Calculated properties

Formula; Space group; Method; Heat of formation [eV/atom]; expt.
V4Pt2CN; P-3m1, #164; r2SCAN; -0.79; -
In15GaTe8Se16; Cm; HSEsol; -0.56; -
Mg8AuBe7Si16P32; I-4, #82; r2SCAN; -0.41; -
MgSb4Se7; P-3m1, #164; r2SCAN+rVV10; -0.46; -
yttrium iridium boride (YIr3B2); P6/mmm, #191; LDA; -0.70; -
NaTbO2; I41/amd; r2SCAN; -3.06; -
nickel aluminum boride (Ni6Al2B); Fm-3m, #225; r2SCAN+rVV10; -0.45; -
Zr3AlC2 MAX phase; P63/mmc; r2SCAN+rVV10; -0.87; -
hafnium gallium nitride (Hf2GaN); P6_3/mmc, #194; PBEsol; -1.22; -
LaRh6Ge3Si; P-6m2, #187; r2SCAN; -0.87; -
GaNb3O9; Pmc21; r2SCANh; -2.66; -
Cu2CdSnSe3S; Cm, #8; r2SCAN+rVV10; -0.46; -
copper magnesium indium sulfide (CuMg2InS4); I-42m, #121; r2SCAN+rVV10; -1.12; -
calcium tin nitride (CaSnN2); Pna2_1, #33; HSE06; -0.42; -
Ca3WO6; P21/c; r2SCAN+U; -3.06; formation enthalpy = -2930 kJ/mol (298 K, thermochemical tables)
yttrium fluoride; P-3c1, #165; r2SCAN; -4.46; YF3 (Pnma): formation enthalpy = -1718.8 kJ/mol, or -4.4535 eV/atom (298 K)
titanium diantimonide; I4/mcm, #140; r2SCAN+rVV10; -0.45; -
Cd5Al2Te8; I-4m2; r2SCAN+rVV10; -0.52; -
intermetallic YNiHg; Cmcm, #63; r2SCAN; -0.47; -
cobalt orthogermanate; Fd-3m, #227; r2SCAN+U; -1.59; -
Mg2MnWO6; R3; r2SCAN; -2.56; -
cobalt scandium bromide (CoSc7Br12); R-3, #148; r2SCAN; -1.69; -
intermetallic SrPd2Pt3; P6/mmm, #191; r2SCAN; -0.57; -
mercury cadmium telluride (HgCdTe2); P-4m2, #115; r2SCANh; -0.42; -